{"compound": "Ba3HfO5", "space_group": "P3_121, trigonal", "method": "HSE", "calculated band gap [eV]": 4.9}
{"compound": "SrPb2NdAlTi3O12", "space_group": "C2/c", "method": "HSE", "remark": "4f levels left out", "calculated band gap [eV]": 2.8}
{"compound": "ordered K0.5Na0.5InTe2", "space_group": "P4/mcc, tetragonal", "method": "r2SCAN+rVV10", "calculated band gap [eV]": 1.1}
{"compound": "Ba2TiO4", "space_group": "P21/c", "method": "G0W0 with spin-orbit coupling", "calculated band gap [eV]": 6.4}
{"compound": "aluminum monosulfide", "space_group": "P-62c, hexagonal", "method": "HSE", "calculated band gap [eV]": 2.4}
{"compound": "BiCuI4", "space_group": "P4_122, tetragonal", "method": "HSE", "calculated band gap [eV]": 2.3}
{"compound": "SrPd2As2", "space_group": "P4/nmm", "method": "r²SCAN", "calculated band gap [eV]": 0.0, "lab value": "SrPd2As2 (I4/mmm): band gap = 0 eV (a metal, no gap)"}
{"compound": "RbCdAs", "space_group": "P4/nmm, tetragonal", "method": "G0W0 with spin-orbit coupling", "calculated band gap [eV]": 0.9}
{"compound": "MgSc8(SH)6S10", "space_group": "C2, monoclinic", "method": "HSE", "calculated band gap [eV]": 2.8}
{"compound": "La4Mn3O12", "space_group": "Cmce, orthorhombic", "method": "r²SCAN", "calculated band gap [eV]": 0.5}
{"compound": "Ba15EuSc16O40", "space_group": "Pm", "method": "HSE", "calculated band gap [eV]": 1.6}
{"compound": "MgPdSe", "space_group": "F-43m, cubic", "method": "HSE", "calculated band gap [eV]": 0.0}
{"compound": "ordered Mg0.25Hg0.5Cd0.25Te", "space_group": "I-42m, tetragonal", "method": "HSE", "calculated band gap [eV]": 1.1}
{"compound": "Ba2Sr2Cu2MgScO5TeSeF", "space_group": "P4/nmm", "method": "HSE06+D3", "calculated band gap [eV]": 2.5}
{"compound": "In2HfO5", "space_group": "Cmcm, orthorhombic", "method": "r²SCAN", "calculated band gap [eV]": 3.1}
{"compound": "CsTaS3", "space_group": "P2_1, monoclinic", "method": "r2SCAN+rVV10", "calculated band gap [eV]": 0.7}
{"compound": "Zn3MoN4", "space_group": "I-42m, tetragonal", "method": "HSE", "calculated band gap [eV]": 2.9}
{"compound": "tantalum(V) oxide", "space_group": "C2/m, monoclinic", "method": "HSE", "calculated band gap [eV]": 4.8, "lab value": "Ta2O5 (phase not stated): band gap = 4.0 eV"}
{"compound": "ScSbF8", "space_group": "C2/m, monoclinic", "method": "DD-r2SCANH with spin-orbit coupling", "calculated band gap [eV]": 11.8}
{"compound": "GdAg8Ga7O8S8", "space_group": "P1, triclinic", "method": "HSE", "calculated band gap [eV]": 1.5}
{"compound": "Zn3Ga3O8", "space_group": "R-3m, rhombohedral", "method": "r²SCAN", "calculated band gap [eV]": 0.0}
{"compound": "Ca2Pd3O5", "space_group": "Cmmm, orthorhombic", "system": "start: HSE06", "method": "GW (G0W0@HSE06)", "calculated band gap [eV]": 1.3}
{"compound": "BaGa2Se4", "space_group": "I422, tetragonal", "method": "HSE", "calculated band gap [eV]": 2.8}
{"compound": "Al2N3H3", "space_group": "Cmc2_1, orthorhombic", "method": "HSE", "calculated band gap [eV]": 4.9}